Calculated properties

Crystal  Functional  Remark  Highest optical phonon frequency at Γ [1/cm]  experiment
B3 BeSe  PBE+D3(BJ)  without LO-TO splitting  519  BeSe (F-43m): highest zone-centre phonon 501 cm⁻¹ (film, Raman scattering)